{"formula": "ordered Ti0.5Zr0.5C", "sg": "P4/nmm, No. 129", "xc": "SevenNet-l3i5 (machine-learned potential)", "remark": "without LO-TO splitting", "ω_max(Γ) [cm⁻¹]": 655}
{"formula": "CdZnS2", "sg": "R3m", "xc": "PET-MAD-S 1.6+D3(BJ) (machine-learned potential)", "cell volume per atom [Å^3/atom]": 22.0}
{"formula": "Ta2CaPbO6", "sg": "I-42m, No. 121", "xc": "PBEsol", "cell volume per atom [Å^3/atom]": 12.7}
{"formula": "aluminium nitride", "sg": "P63/mmc, No. 194", "case": "uniaxial strain ε = +0.75% along [11-20]", "observed": "AlN (F-43m): smallest direct gap 5.93 eV (film, spectroscopic ellipsometry)", "xc": "HSEsol", "computed direct gap E_g,dir [eV]": 6.482}
{"formula": "Li2BiNbO6", "sg": "R-3", "xc": "LDA", "effective mass of electrons [m_0]": 0.71}
{"formula": "ZnTaB4", "sg": "Pmmm, No. 47", "xc": "PBE", "theoretical density [g/cc]": 8.764, "average distance from each atom to its closest neighbor [Å]": 1.991, "lattice parameter a [Å]": 3.069, "unit cell dimension b [Å]": 3.354, "c-axis length [Å]": 5.330, "average Zn-site bond length (12 nearest neighbors) [Å]": 2.437}
{"formula": "In5NaS8", "sg": "F-43m, No. 216", "xc": "PBEsol", "enthalpy of formation [eV per atom]": -0.65}
{"formula": "Pb3Hf2SnO9", "sg": "P4mm", "xc": "rSCAN", "remark": "doubtful: it includes the strain energy of another functional's geometry", "enthalpy of formation [eV per atom]": -2.45}
{"formula": "Cd2CaAs2", "sg": "P-3m1, No. 164", "xc": "PBEsol+D3", "effective mass of electrons [m_0]": 0.05}
{"formula": "ZrSe3", "sg": "P21/m", "case": "-1% uniaxial strain along [010]", "xc": "RPBE", "computed direct gap E_g,dir [eV]": 0.594}
{"formula": "Sc4Y3N7", "sg": "C2/m, No. 12", "case": "C2/m configuration, 48% heteroatomic pairs", "xc": "r2SCAN", "hole conductivity effective mass (directional harmonic mean) [m_0]": 0.367}
{"formula": "Au2As2S3TeSe2", "sg": "Cm, No. 8", "xc": "PBE", "density of states N(E) averaged over approximately E_F ± 0.2 eV [states/eV per atom]": 0.372}